DFT results

When trigonal Ge1 S7 Sb4 (space group P-3m1) (+0.75% (0001) biaxial strain) is calculated with HSE06, the mean electron mass is 0.22 electron masses.
We ran SevenNet-l3i5 (machine-learned potential) on rhombohedral ordered Ge₁.₅Si₁.₅C₂ (space group R3m) and found that its shear modulus (Hill average) is 37.94 GPa, its Young's modulus (Hill average) is 102.9 GPa, its elastic constant C11 is 235.8 GPa, its elastic constant C12 is 101.8 GPa, its elastic constant C13 is 60.80 GPa and its elastic constant C33 is 176.2 GPa.
When trigonal Co2 Pd7 (space group P-31m) is calculated with MACE-MPA-0 (machine-learned potential), the energy of formation is 0.02 eV per atom.
When TiNbInC (space group P-3m1) is calculated with r2SCAN, the elastic constant C33 is 277.1 GPa, the elastic constant C44 is 103.4 GPa, the Poisson's ratio (Hill average) is 0.217, the longitudinal speed of sound in a polycrystal is 6.415 km/s, the transverse speed of sound in a polycrystal is 3.855 km/s and the elastic Debye temperature is 510.2 K.
When tetragonal calcium titanate (space group I4/mcm) (under uniaxial strain of +1.5% in the [110] direction) is calculated with MACE-MPA-0 (machine-learned potential), the lowest optical phonon at the zone centre (negative if imaginary) is -155.9 cm⁻¹.
We ran rev-vdW-DF2 on monoclinic Mo1 Pt2 Se4 Te2 (space group Cm) and found that its volume is 22.7 Å³ per atom.
We ran HSE06 on TiMoReS6 (space group P3m1) and found that its density of states within about 0.2 eV of the Fermi level is 0.271 states/eV per atom and its largest spin moment on one atom is 0.124 μB.
When trigonal Co2 In3 (space group P-3m1) is calculated with r2SCAN, the density is 8.584 g/cm³, the mean distance to the nearest neighbour is 2.635 Å, the lattice constant a is 4.406 Å, the lattice constant c is 5.320 Å and the mean distance from the In site to its first shell of neighbours is 2.862 Å.
We ran PET-OMat-S (machine-learned potential) on tetragonal Al1 Co2 Ta1 (space group P4/mmm) and found that its shear modulus (Hill average) is 80.95 GPa, its Young's modulus (Hill average) is 212.7 GPa, its elastic constant C11 is 276.6 GPa, its elastic constant C12 is 136.3 GPa, its elastic constant C13 is 152.3 GPa and its elastic constant C33 is 281.1 GPa.
When monoclinic Ag4 Sn1 (space group C2/m) is calculated with MACE-MPA-0 (machine-learned potential) (remark: doubtful), the lowest optical phonon at the zone centre (negative if imaginary) is 70.29 cm⁻¹.
We ran LDA on cubic Hg3 Mn1 Se4 (space group P-43m) (moments aligned ferromagnetically) and found that its density of states within about 0.4 eV of the Fermi level is 0.142 states/eV per atom, its spin polarisation near the Fermi level is 6.40 % and its largest spin moment on one atom is 3.868 μB.
We ran LAK on CsPbCO3F (space group P-6m2) (remark: doubtful: it includes the strain energy of another functional's geometry) and found that its energy of formation is -2.05 eV per atom.
When orthorhombic Hf1 Pt4 Sb4 Ti2 (space group Ama2) is calculated with PBEsol, the mean electron mass is 0.58 electron masses.
We ran r2SCAN on monoclinic Al6 Bi1 Ga2 P6 Sb1 (space group Cm) (under an applied pressure of 1.5 GPa) and found that its volume is 22.3 Å³ per atom.
We ran rev-vdW-DF2 on trigonal ordered In₀.₂₅Ga₀.₇₅P (space group P3m1) (-3% (10-10) biaxial strain) and found that its volume is 21.0 Å³ per atom.
When hexagonal SnS₂ (tin disulfide) (space group P-6m2) (lattice fixed to that of MoS₂) is calculated with LDA, the reflectance at 589 nm is 18.25 %, the refractive index at 589 nm is 2.445, the extinction coefficient at 589 nm is 0.309, the refractive index at 193 nm is 2.309 and the extinction coefficient at 193 nm is 2.718. Experiment gives unstrained SnS2 (P-3m1) a refractive index of 2.16 (at 589 nm, least principal value).
When orthorhombic Co1 Ge2 Ni1 Ti2 (space group Pmc2₁) is calculated with mBEEF, the density of states within about 0.4 eV of the Fermi level is 0.666 states/eV per atom.
When C5H8F4N2O (space group C2/c) is calculated with r2SCAN+D3(BJ), the lattice constant a is 10.12 Å, the lattice constant b is 10.52 Å, the lattice constant c is 6.787 Å, the density is 1.802 g/cm³, the mean distance to the nearest neighbour is 1.228 Å and the β of the conventional cell is 106.2 °. Measurements on it find a = 10.33, b = 10.607, c = 6.864 Å (93 K, on the paper's own axes).
We ran r2SCAN+rVV10 on triclinic C₁₀H₈I₂F₂N₂Pt (space group P-1) (under an applied pressure of 0.5 GPa) and found that its volume is 12.7 Å³ per atom.
We ran PBEsol+DMFT on rhombohedral Bi1 Ga1 Ni2 O6 (space group R3) (-2.4% (11-20) biaxial strain) and found that its largest lasting moment of a d shell in the paramagnet is 1.772 μB and its largest instantaneous moment of a d shell is 1.852 μB.
We ran HISS on C4H7I2NS2 (space group Cc) (at 10 GPa) (remark: doubtful) and found that its mean electron mass is 2.31 electron masses.
When hexagonal MnSe (manganese selenide) (space group P6₃/mmc) (moments alternating up-down-up-down) is calculated with PBEsol, the mean distance to the nearest neighbour is 2.589 Å.
When a sheet of Ge2S3Te (+0.8% biaxial strain in its plane) is calculated with LDA, the work function is 5.49 eV.
When tetragonal VIr is calculated with LDA, the elastic Debye temperature is 428.6 K.
When AlGa2N3 (space group Cmc21) (-4.5% uniaxial strain along [001], other dimensions held) is calculated with GLLB-SC, the hole mass (harmonic mean over directions) is 0.610 m_e.
When CsCl-type SrTe (space group Pm-3m) (at 1 GPa) is calculated with rMGGAC, the mean electron mass is 0.39 electron masses.
We ran r2SCAN on IrCoCu2Al6 (space group P3m1) (+4.5% shear strain between [0001] and [1-100]) and found that its calculated band gap is 0.00 eV.
We ran r2SCAN on tetragonal Cr1 Pd3 (space group I4/mmm) and found that its density of states within about 0.2 eV of the Fermi level is 1.243 states/eV per atom, its spin polarisation near the Fermi level is 67.74 % and its largest spin moment on one atom is 3.516 μB.
When monoclinic ordered Sc₂MnFeSi₁.₅Ge₀.₅ (space group Pm) (-3% (010) biaxial strain) is calculated with HSE12, the density of states within about 0.4 eV of the Fermi level is 0.286 states/eV per atom, the spin polarisation near the Fermi level is -38.12 % and the largest spin moment on one atom is 4.010 μB.
We ran HLE16 on orthorhombic Ba1 O4 Sn1 Sr1 (space group Cmcm) (remark: doubtful) and found that its hole mass (harmonic mean over directions) is 1.940 m_e.
When cubic Kr (krypton) (space group Fm-3m) (under an applied pressure of 4 GPa) is calculated with rVV10, the volume is 31.9 Å³ per atom.
When orthorhombic Hf1 Ni1 Si3 (space group Cmmm) is calculated with HSE06, the volume is 14.6 Å³ per atom.